TiCoIrGa in F-43m
functional: r2SCAN meta-GGA
largest spin moment within a sphere: 1.47 μB

Mn₂FeGeC in C2/m
functional: r2SCAN meta-GGA
largest spin moment within a sphere: 2.95 μB

Li₈Cu₅O₁₀ in Cm
functional: r2SCAN meta-GGA
largest spin moment within a sphere: 0.62 μB

WMnPt₆ in P4/mmm
functional: r2SCAN meta-GGA
largest spin moment within a sphere: 4.24 μB

Sr₂NiNpS₅ in Cmc2₁
functional: r2SCAN meta-GGA
largest spin moment within a sphere: 2.92 μB
best other order less best altermagnet: -23 meV per magnetic atom

EuCu2Sb2 in P4/nmm
functional: r2SCAN meta-GGA
largest spin moment within a sphere: 6.87 μB
experiment: ordered moment = 7.08 μB (for Eu, 0.4 K, neutron powder diffraction)

RbFeF4 in P4/mmm
functional: r2SCAN+U
largest spin moment within a sphere: 4.03 μB

Cr₂CoNi₃ in P2/c
functional: r2SCAN meta-GGA
largest spin moment within a sphere: 2.52 μB

CrPdPt₂ in P4/mmm
functional: r2SCAN meta-GGA
largest spin moment within a sphere: 2.80 μB

CoP2O6 in C2/c
functional: r2SCAN+U
largest spin moment within a sphere: 2.63 μB

Sc₂V₃Si₄ in P2₁/c
functional: r2SCAN meta-GGA
largest spin moment within a sphere: 0.57 μB

Ca₂MnTiO₆ in P2₁/c
functional: r2SCAN+U
largest spin moment within a sphere: 2.56 μB
mean spin splitting in the top 1 eV of filled states: 0.023 eV
mean spin splitting in the bottom 1 eV of empty states: 0.010 eV
best other order less best altermagnet: 0.4 meV per magnetic atom

Co₄Sb₃As in Pmm2
functional: r2SCAN meta-GGA
largest spin moment within a sphere: 0.97 μB
best other order less best altermagnet: -3.5 meV per magnetic atom

CrNi₃As₄ in P2/m
functional: r2SCAN meta-GGA
largest spin moment within a sphere: 2.78 μB

CmSeCl in Pnma
functional: r2SCAN meta-GGA
largest spin moment within a sphere: 6.75 μB
best other order less best altermagnet: -2.5 meV per magnetic atom

VCuSb in I4/mmm
functional: r2SCAN meta-GGA
largest spin moment within a sphere: 1.47 μB
mean spin splitting in the top 1 eV of filled states: 0.113 eV
mean spin splitting in the bottom 1 eV of empty states: 0.12 eV
largest spin polarisation of a current: 24 %
best other order less best altermagnet: 1.2 meV per magnetic atom

LaY₂Co in Cmcm
functional: r2SCAN meta-GGA
largest spin moment within a sphere: 0.24 μB

ZrCoRhIn in F4̄3m
functional: r2SCAN meta-GGA
largest spin moment within a sphere: 1.57 μB

O1-cobalt dioxide in P3̄m1
functional: r2SCAN+U+rVV10
largest spin moment within a sphere: 1.04 μB

Co₇P₄ in P6̄m2
functional: r2SCAN meta-GGA
largest spin moment within a sphere: 1.82 μB

CrFeCoGe in Imm2
functional: r2SCAN meta-GGA
largest spin moment within a sphere: 2.34 μB

iron oxyfluoride in P2₁/c
functional: r2SCAN+U
largest spin moment within a sphere: 3.81 μB
mean spin splitting in the top 1 eV of filled states: 0.072 eV
mean spin splitting in the bottom 1 eV of empty states: 0.023 eV
best other order less best altermagnet: 12 meV per magnetic atom
experiment: FeOF (tetragonal, P42/mnm): ordered moment = 4.8 μB (for Fe, neutron diffraction)

FeRhGe in P4/nmm
functional: r2SCAN meta-GGA
largest spin moment within a sphere: 2.83 μB

CrPt₈Ga₂ in C2/m
functional: r2SCAN meta-GGA
largest spin moment within a sphere: 3.13 μB